Simulation summary

r²SCAN run on ordered Cd0.6Zn0.4Se0.8Te0.2 (space group #44), neutral Te-on-Cd antisite (next to 2 Se and 2 Te), 30-atom simulation cell (remark: doubtful: the moment doesn't fit the electron count, so bands are partly filled on this k-mesh) finished: net spin moment of the cell = 0.667 μB, largest spin moment on one atom = 0.226 μB
r²SCAN run on CsGaH4 (space group #62) finished: calculated band gap = 5.47 eV
r²SCAN+D3(BJ) run on SbAsTe3 (space group #12), 2D sheet, 1-layer slab finished: ionization energy = 4.83 eV
PET-OMat-S (machine-learned potential) run on KYTe4 (space group P4/nbm) finished: elastic constant C44 = 8.89 GPa, highest zone-centre vibration of the computed cell = 172.5 cm⁻¹, Poisson's ratio (Hill average) = 0.257, longitudinal speed of sound in a polycrystal = 3.000 km/s, transverse speed of sound in a polycrystal = 1.715 km/s, elastic Debye temperature = 173.4 K
r²SCAN run on NiIn3 (space group #136) (remark: doubtful: the average over energy may be far from the value at the Fermi level itself, and can even change the other way) finished: density of states within about 0.4 eV of the Fermi level = 0.458 states/eV per atom
TPSS run on Ag2C2N2TeS (space group Pmn21) (remark: doubtful: it includes the strain energy of another functional's geometry) finished: energy of mixing from AgCNS and AgCNTe in the Pnnm structure = 12.54 meV/atom
LDA run on Sc4Bi2O (space group #139), (100) facet, 8.6 Å thick layer (remark: doubtful: it includes the strain energy of another functional's geometry) finished: surface energy = 1.20 J/m²
HSEsol run on Cd2SnO4 (space group #55) finished: calculated widest gap near the Fermi level = 1.943 eV, calculated gap between filled and empty levels = 1.943 eV
optB88-vdW run on SrMgPt2Zn (space group #119) finished: density of states within about 0.4 eV of the Fermi level = 0.352 states/eV per atom
HSE06+D3 run on Zr2Sn3S7Se3 (space group #8), 2D sheet, number of layers: 2 finished: calculated smallest direct gap = 1.875 eV
BEEF-vdW run on WNi2 (space group #191), (10-10) facet, 10.5 Å thick layer finished: surface energy = 2.64 J/m²
LDA run on Mg3HfZr2Ni3 (space group #38) finished: calculated band gap = 0.00 eV
r²SCAN run on GaAl2PSb2 (space group Cm), Te substituting for P, 1 in 6 (remark: doubtful) finished: substitution energy = 1.24 eV
HSE06 run on ScRhGaAl4 (space group #123), Cd substitutional on Al, 1-in-16 replacement finished: substitution energy = 0.87 eV
SevenNet-0 (machine-learned potential) run on MnCuGa (space group #194) finished: bulk modulus = 84 GPa
r²SCAN run on ordered Sn0.5Ge0.4375Si0.0625 (space group #1), P substitutional on Ge (site 6 of 7), 1-in-14 replacement finished: density of states within about 0.4 eV of the Fermi level = 0.140 states/eV per atom
r²SCAN run on ZrIr2Zn (space group #225), neutral Ir vacancy, 32-site supercell, all Δμ = 0 relative to the elemental phases finished: formation energy = 1.42 eV
GGA-PBEsol run on CdHfO3 (space group #62) finished: formation energy = -2.61 eV per atom
LDA run on ordered Mg0.4Zn0.6S0.2Se0.8 (space group #1) finished: volume = 23.0 Å³ per atom
HISS run on CdZnSSe (space group Pmn21), (100) surface, 8.1 Å film finished: calculated band gap = 3.33 eV; vs measured: Cd0.5Zn0.5S0.5Se0.5 (wurtzite, P63mc): band gap 2.45 eV (film, 300 K, optical transmission)
r²SCAN run on MnPt2Ni9 (space group #164), (0001) facet, 18.6 Å thick layer finished: work function = 4.91 eV
r²SCAN run on ordered Co2VSi0.5Ge1.5 (space group #38) finished: mean distance from Ge to its 5 nearest neighbours = 2.295 Å
GGA-PBEsol run on ordered PbS0.5Se0.25Te0.25 (space group #12), (100) facet, 7.0 Å thick layer finished: surface energy = 0.63 J/m²
r²SCAN run on La2TiRh4Si3 (space group #21), Ga substitutional on Si (5-fold site), 1-in-9 replacement finished: lattice constant a = 5.891 Å, lattice constant b = 5.895 Å, lattice constant c = 10.38 Å, mean distance from the doped site to its 5 nearest neighbours = 2.523 Å, change in volume per atom = 0.685 %